At the HSE06 level, SrMgHfZrSb4 [#2] (remark: doubtful) shows a density of electronic states g(E) within roughly 0.4 eV on either side of the Fermi level of 0.174 states/eV per atom.

At the r²SCAN level, a N substitutional on O (site 1 of 3) in V2O5 [#43] (dopant: N, 10%) shows an average bond length at the dopant site (2 nearest neighbors) of 1.823 Å.

According to TASK, anti-B-sesquioxide-type Mg3N2(001) [#12] (10.6 Å thick layer) has a VBM depth below vacuum of 2.90 eV.

According to SCAN, a neutral Ru monovacancy in Ba3Ru2ZnO9 [#164] (30-site supercell) has a density of electronic states g(E) within roughly 0.4 eV on either side of the Fermi level of 0.645 states/eV per atom.

According to HSE06, double perovskite La2NiPtO6(010) (5.7 Å thick layer) has a VBM depth below vacuum of 6.08 eV.

According to r2SCAN+rVV10, Ni6V6O19Cl2 [#1] (distant pair) has a total spin moment ms of the cell of 14 μ_B and a max. atomic spin moment ms of 1.675 μ_B.

According to PBEsol, Ti4W(001) [#11] (13.8 Å thick layer) has a density of electronic states g(E) within roughly 0.2 eV on either side of the Fermi level of 1.542 states/eV per atom.

According to r2SCAN+D3(BJ)-ATM, Sr2TaO4(100) [#139] (8.0 Å thick layer) has a workfunction of 2.77 eV.

At the HSE06 level, the (100) surface of K4H3F [I4/mmm] (13.7 Å film) shows a calculated Eg (direct) of 3.995 eV.

According to PBEsol+DMFT, a neutral N-on-C antisite in KNiAu3C6N6 [P312] (34-atom cell) has a largest long-lived d-shell local moment in the paramagnetic state of 1.786 μ_B and an instantaneous d-shell moment (maximum over sites) of 1.864 μ_B.

At the HSE06 level, the (110) surface of Ru5Pt4 [I4/mmm] (11.5 Å film) shows a density of electronic states g(E) within roughly 0.2 eV on either side of the Fermi level of 0.730 states/eV per atom.

At the PBEsol+DMFT level, Hf2NiP [#11] shows a largest long-lived d-shell local moment in the paramagnetic state of 0.052 μ_B, an instantaneous d-shell moment (maximum over sites) of 1.048 μ_B and a quasiparticle mass enhancement factor m*/mb of 1.067.

According to PBEsol, a Si substitutional on N (site 2 of 3) in Ca3N2 [#12] (on 1 of 12 sublattice sites) has a calculated highest occupied to lowest unoccupied eigenvalue gap of 0.275 eV.

According to PBEsol, a thin film exposing the (010) face of ordered Hg0.75Zn0.25S (approximately 8 Å thick, indexed in the unit cell of the ordered structure) has an E_vac − E_CBM of 4.69 eV.

According to HSE06, TlCdInBr6(11-20) [#149] (14.0 Å thick layer) has a mean nearest-neighbor separation of 2.708 Å, a separation of the film's two opposite outermost atomic planes of 13.98 Å and a smallest interatomic separation of 2.530 Å.

At the LDA level, ReO3(10-10) [#191] (6.2 Å thick layer) shows a workfunction of 6.76 eV. In experiments on ReO3 (Pm-3m), the work function is 6.75 eV (film, polycrystalline).

According to HSE06, ordered AlAs0.5Sb0.5(11-20) [#156] (6.3 Å thick layer) has a mean nearest-neighbor separation of 2.511 Å, a separation of the film's two opposite outermost atomic planes of 4.883 Å and a smallest interatomic separation of 2.406 Å.

At the r2SCAN+D3(BJ) level, ordered CaRhSi0.5Ge0.5N [#11] shows a V/N of 15.8 Å³ per atom.

According to r²SCAN, Zr5AlPb2(101) [#140] (4.9 Å thick layer) has a density of electronic states g(E) within roughly 0.2 eV on either side of the Fermi level of 1.056 states/eV per atom.

According to HSE06, the (11-20) surface of NbAu2Ag [R3m] (4.4 Å film) has a density of electronic states g(E) within roughly 0.2 eV on either side of the Fermi level of 0.489 states/eV per atom.

At the r²SCAN level, a Hf substitutional on Y (next to 2 Pt, 1 S and 3 Se) in Y4PtSe2S [#10] (on 1 of 16 sublattice sites) shows a density of electronic states g(E) within roughly 0.4 eV on either side of the Fermi level of 0.517 states/eV per atom.

At the rVV10 level, an As substitutional on Se (site 4 of 5) in Zr2Pt3Se10 [#164] (on 1 of 30 sublattice sites) shows a density of electronic states g(E) within roughly 0.4 eV on either side of the Fermi level of 0.196 states/eV per atom.

At the r²SCAN level, Ba3Sr2Ca(100) [#65] (13.3 Å thick layer) shows an E_surf of 0.36 J m-2.

According to HSE12, beta-ZnP2 [P21/c] has a calculated largest eigenvalue gap in the neighborhood of the Fermi level of 1.760 eV and a calculated highest occupied to lowest unoccupied eigenvalue gap of 1.760 eV. In experiments on it, the band gap is 1.6 eV (a direct gap, at an unstated temperature, from exciton absorption spectra).

According to optB88-vdW, Cu2Zn3 [#43] has a calculated band-gap energy of 0.00 eV.

At the BEEF-vdW level, HfZr3CN3 [P4mm] (remark: doubtful: it includes the strain energy of another functional's geometry) shows a formation energy from the elements of -1.52 eV per atom.

According to PBEsol, CaInN [#129] (remark: without LO-TO splitting) has a maximum zone-center phonon frequency (no LO-TO splitting) of 634 1/cm.

At the r²SCAN level, Zr2PdAl2(100) [#127] (9.7 Å thick layer) shows a mean nearest-neighbor separation of 2.621 Å, a separation of the film's two opposite outermost atomic planes of 8.492 Å and a smallest interatomic separation of 2.452 Å.

At the PBEsol level, CaCuAl(100) [#139] (8.6 Å thick layer) (remark: doubtful) shows a density of electronic states g(E) within roughly 0.2 eV on either side of the Fermi level of 0.488 states/eV per atom.

At the LDA level, CdZn5Se4Te2 [Cm] shows a calculated largest eigenvalue gap in the neighborhood of the Fermi level of 0.410 eV and a calculated highest occupied to lowest unoccupied eigenvalue gap of 0.410 eV.

According to HSEsol, a N substitutional on O (site 1 of 3) in Mg5ZnO6 [#155] (on 1 of 24 sublattice sites) has a calculated highest occupied to lowest unoccupied eigenvalue gap of 2.291 eV, a total spin moment ms of the cell of 1 μ_B and a max. atomic spin moment ms of 0.678 μ_B.

According to LDA, a (110) film of Y3ScIn4 (about 10 Å thick) has a density of electronic states g(E) within roughly 0.2 eV on either side of the Fermi level of 0.869 states/eV per atom.